First-principles data

At the r2SCAN+rVV10+SOC level, PbSn2ZnSe2S2 (Cm, No. 8) shows an E_form of -0.6 eV atom⁻¹.

According to HSE06, YZnAsO (R-3m) (on the lattice of YZnPO) has a calculated smallest direct gap of 1.640 eV. In the lab, unstrained YZnAsO (P4/nmm) shows a band gap of 1.9 eV (optical).

According to HSE06, Co2PtPdSi2 (P4mm, No. 99) (+2.25% uniaxial strain along [110], other dimensions held) has a calculated VBM–CBM gap of 0.0 eV.

According to HSE06, TiGeO4 (Cmmm, No. 65) has a calculated smallest direct gap of 2.878 eV.

At the DD-r2SCANH level, Rb2AuAgSe2 (C2/m, No. 12) shows a calculated VBM–CBM gap of 3.3 eV.

According to SevenNet-0 (machine-learned potential), V (Pm-3n) has a highest zone-center phonon frequency of the computed cell of 226.5 cm⁻¹.

At the HSE12 level, Y2CuTe (R3m) shows a calculated VBM–CBM gap of 0.0 eV.

At the LMBJ level, ScGaAlN3 (Imm2, No. 44) (at 7.5 GPa) shows a calculated VBM–CBM gap of 2.8 eV.

At the SevenNet-0 (machine-learned potential) level, Pt4Pd3In (I4/mmm, No. 139) shows a Voigt–Reuss–Hill shear modulus of 47.30 GPa, a VRH-averaged elastic modulus E of 131.2 GPa, a c11 of 231.5 GPa, a c12 of 182.7 GPa, a c13 of 173.2 GPa and a c33 of 222.5 GPa.

According to PET-OMat-S+D3(BJ) (machine-learned potential), Zn2SnGeN4 (I-4, No. 82) has an atomic volume of 13 Å³ per atom.

According to mBEEF, HfIrGe (P-6m2) has a calculated VBM–CBM gap of 0.0 eV. In the lab, HfIrGe (Pnma) shows a band gap of 0 eV (a metal, no gap).

At the CHGNet 0.3.0 (machine-learned potential) level, In3AlAs3Sb (Pmm2, No. 25) (at 1 GPa) (remark: doubtful: it relaxed to a cell whose proportions differ from the given one's by over 8%) shows a lowest q = 0 optical phonon frequency ν_opt (minus sign if imaginary) of 13.15 cm⁻¹.